DFT results

Formula; Space group; System; Theory; Remark; Calculated band gap [eV]; lab value
monoclinic Sr2GeAs2TeO12; C2/m; -; HSE06; -; 5.1; -
hexagonal Be2SiC2; P6_3cm; -; r2SCAN; -; 2.5; -
BaNbW2N6; P63/mcm; -; r2SCAN; -; 0.0; -
ZnGeMoO6; P-421m; -; HSE06; -; 5.0; -
NiAg2In6; P-3m1; -; r2SCAN; -; 0.0; -
trigonal Ir5Al6Zn6BiO24; P-3m1; -; HSE06; -; 2.1; -
Ag2HgSI2; Cmc21; -; an optimally tuned hybrid with spin-orbit coupling; -; 3.1; -
BiSbTeSe2; R3m; -; HSE06; -; 0.7; BiSbTeSe2 (alloy, R-3m): band gap 0.26 eV (5 K, onset of infrared transmittance)
orthorhombic MgB2C2; Cmce; -; HSE06; -; 1.9; -
hexagonal AlTi2O; P6_3/mmc; no spin; r2SCAN; -; 0.0; -
rhombohedral Nd2O3; R-3c; -; HSE06; 4f levels left out; 5.2; Nd2O3 (P-3m1): band gap 4.6 eV
monoclinic HgCu2SiTe2S2; C2; -; HSE06; -; 1.0; -